1. Pt5B2 (space group C2/c): r²SCAN lowest plasma frequency ω_p along any direction 4.64 eV, largest principal plasma frequency 5.39 eV, intraband plasma frequency for a-axis polarisation 5.38 eV, b-axis plasma frequency 5.03 eV, plasma frequency along the c axis 4.65 eV, rms electron velocity at the Fermi level 5.92 10⁵ m/s
2. tetragonal Ta5Mo4Fe (space group No. 123): r²SCAN volume 16 Å³/atom
3. rhombohedral Bi15Sc16TaS48 (space group No. 146): r²SCAN (remark: the magnetic order is undecided) max. atomic moment 0.88 Bohr magnetons, μ_0M 0.01 T, magnetic energy difference ΔE = E_other − E_FM (lowest-energy other order) 0.0 meV per magnetic atom
4. rhombohedral CdGaSbTe (space group No. 160), (01-18) slab: band alignment in G0W0 (on r2SCAN's bands) IP (G0W0) 5.56 eV, electron affinity χ of the lowest-energy surface from G_0W_0 4.83 eV
5. monoclinic AgTa3O8 (space group No. 14): r²SCAN bulk modulus B 143 GPa
6. monoclinic Ca2Mo3O8 (space group No. 8): r²SCAN density 5.11 g/cm³, formation energy ΔE_cp relative to the most competing phases 71 meV per atom, cohesive energy of the solid 5.83 eV atom⁻¹
7. rhombohedral PbSnTe2 (space group No. 166): r²SCAN E_form -0.4 eV atom⁻¹
8. orthorhombic BaLaGaO4 (space group No. 19): DD-RSH-CAM with spin-orbit coupling computed bandgap energy 6.9 eV
9. trigonal BaCu2SnS4 (space group No. 152): an optimally tuned hybrid with spin-orbit coupling computed bandgap energy 1.8 eV [experimental value: band gap = 1.96 eV (powder)]
10. ferroelectric LiNbO3: r²SCAN density 4.64 g/cm³, formation energy ΔE_cp relative to the most competing phases -27 meV per atom, cohesive energy of the solid 6.10 eV atom⁻¹ [experimental value: density = 4.64 g/cm³ (298 K)]
11. cubic Nd2Sn2O7 (space group No. 227): r2SCAN0 E_form -2.8 eV atom⁻¹ [experimental value: formation enthalpy = -3061 kJ/mol (drop solution calorimetry with the oxides' enthalpies)]
12. monoclinic BaMg11Ag (space group No. 12): r²SCAN modulus of rigidity (G) 20 GPa, E 52 GPa